Within PBEsol, a thin film exposing the (0001) face of alumina (thickness of about 11 Å, with substitution of the outermost Al by Y) is found to have a calculated E_g^dir of 0.766 eV.

Within LDA, Pb1 Sb2 Te4 in R-3m is found to have a calculated E_g^dir of 0.240 eV.

A sheet of SnPtSSe3 in Pm (4 layers) was studied in LDA, where its calculated E_g^dir equals 0.593 eV.

In1 O3 Sc1(11-20) in R3c (thickness t = 5.4 Å) was studied in r²SCAN, where its calculated E_g^dir equals 2.661 eV.

Within HSE06@PBE, ordered SrCaSi0.5Ge0.5 in Pmn2_1 is found to have a calculated E_g^dir of 0.855 eV.

Within PBE+D3(BJ), a sheet of InGaSe2 in P3m1 (1 layer) is found to have a calculated E_g^dir of 1.639 eV.

Within PBE, alpha-lithium antimonide is found to have a calculated E_g^dir of 1.820 eV. Experiment gives Li3Sb (Fm-3m) a smallest direct gap of 3.1 eV (film, optical).

aluminum chloride in C2/m was studied in LDA, where its calculated E_g^dir equals 5.216 eV.